Computed values

Task: estimate the DFT-LDA result for Cu2TlAlSe4 (Fmm2).
Answer: calculated bandgap energy 0.00 eV

Task: estimate the HSE06 hybrid DFT result for Ga2Sc3In2P7 (I4mm, No. 107).
Answer: calculated bandgap energy 0.00 eV

Q: What does DD-r2SCANH give for InAl2Cu4BS8 (C2, No. 5) (+1% biaxial strain in (001), no Poisson relaxation)?
A: The calculated bandgap energy is 2.66 eV.

Task: estimate the rMS-RPBEl result for BiGa (Pm-3m, No. 221).
Answer: calculated bandgap energy 0.00 eV

Task: estimate the HSE06 hybrid DFT result for Cd5BeS6 (P3m1, No. 156).
Answer: calculated bandgap energy 2.34 eV

Task: estimate the PBE0 result for Ti4Te3SeH4I4 (R3m).
Answer: calculated bandgap energy 2.20 eV

Q: What does DFT (PBEsol) give for Au4V (C2/m, No. 12) (-1.6% equibiaxial strain in (001))?
A: The calculated bandgap energy is 0.00 eV.

Task: estimate the HSE06 hybrid DFT result for In2CaTe4 (I422, No. 97).
Answer: calculated bandgap energy 1.42 eV

Task: estimate the r2SCAN meta-GGA result for BiAcK2Se4 (P2/m, No. 10).
Answer: calculated bandgap energy 2.05 eV

Task: estimate the r2SCAN meta-GGA result for Co2Np (R-3m, No. 166).
Answer: calculated bandgap energy 0.00 eV

Q: What does MVS give for GaAlMn2Ge2 (Imma, No. 74) (treated as non-magnetic)?
A: The calculated bandgap energy is 0.00 eV.

Task: estimate the TASK result for LiNaFr2Se2 (P-4m2, No. 115) (+1.5% [100] uniaxial strain).
Answer: calculated bandgap energy 4.22 eV

Q: What does SOGGA11-X give for PbCa2Cl6 (P-31m, No. 162) (-0.75% equibiaxial strain in (0001))?
A: The calculated bandgap energy is 6.70 eV.

Q: What does DFT (PBEsol) give for Fe2WCSn (P4/mmm, No. 123) (+1% equibiaxial strain in (001))?
A: The calculated bandgap energy is 0.00 eV.

Task: estimate the HSE06 hybrid DFT result for Ag2CaSi2 (I4/mmm, No. 139) (+1.2% equibiaxial strain in (100)).
Answer: calculated bandgap energy 0.00 eV

Task: estimate the HSE06 hybrid DFT result for MgSnSSe (P2/m) (at 9 GPa).
Answer: calculated bandgap energy 0.00 eV

Q: What does PBEsol+DMFT give for Ni7LaO12 (Im-3, No. 204) (at 3 gigapascals)?
A: The calculated bandgap energy is 0.00 eV.

Q: What does DFT-LDA give for AlPtFe2C (P4/mmm, No. 123)?
A: The calculated bandgap energy is 0.00 eV.

Q: What does HSE06 hybrid DFT give for a sheet of TaMoS2Se2 (+2% uniaxial strain along a shortest lattice vector)?
A: The calculated bandgap energy is 0.00 eV.

Q: What does HSE06 hybrid DFT give for Ti2Mn2Pt2AlGe (P-4m2)?
A: The calculated bandgap energy is 0.00 eV.

As measured, CoBiO3 (tetragonal perovskite, P4mm) has a band gap of 1.7 eV (powder, soft X-ray emission and absorption).
Task: estimate the r2SCAN meta-GGA result for CoBiO3 (R3m, No. 160).
Answer: calculated bandgap energy 0.00 eV

Q: What does r2SCAN meta-GGA give for Cd4MgS3Te2 (R3m, No. 160) (+1.5% [0001] uniaxial strain)?
A: The calculated bandgap energy is 0.50 eV.

Task: estimate the LAK result for GaRu3 (Fm-3m, No. 225).
Answer: calculated bandgap energy 0.00 eV

Q: What does HSE06 hybrid DFT give for Pd3V (P6_3/mmc, No. 194)?
A: The calculated bandgap energy is 0.00 eV.

In experiments on unstrained SnZnCu2Se4 (I-4), the band gap is 1.0 eV (direct).
Task: estimate the SG4 result for kesterite SnZnCu2Se4 (I-4, No. 82) (+2.25% equibiaxial strain in (110)).
Answer: calculated bandgap energy 0.00 eV

Task: estimate the mBEEF result for PtCo4Rh3 (Pmm2, No. 25).
Answer: calculated bandgap energy 0.00 eV

Task: estimate the PBE0 result for In5Ga2AlN8 (P3m1).
Answer: calculated bandgap energy 1.86 eV

Experiment gives PtNbGe (Pnma) a band gap of 0 eV (metallic, no gap).
Q: What does HSE12s+SOC give for PtNbGe (Pnma, No. 62)?
A: The calculated bandgap energy is 0.00 eV.

Q: What does HSE06+D3 give for C14H8Hg2I4S6 (P-1) (+2.25% biaxial strain in the (001) plane, other dimensions held)?
A: The calculated bandgap energy is 2.76 eV.

Q: What does HSE06 hybrid DFT give for AlAgMg2S4 (Ama2, No. 40)?
A: The calculated bandgap energy is 2.52 eV.

Task: estimate the r2SCAN meta-GGA result for chalcopyrite-type CuPN2 (-2.4% strain along the [001] axis, no transverse cell relaxation).
Answer: calculated bandgap energy 2.09 eV

Q: What does optPBE-vdW give for LiSeAsTe (Cm, No. 8) (remark: doubtful: the gap is so narrow that the bands may be crossed or inverted)?
A: The calculated bandgap energy is 0.02 eV.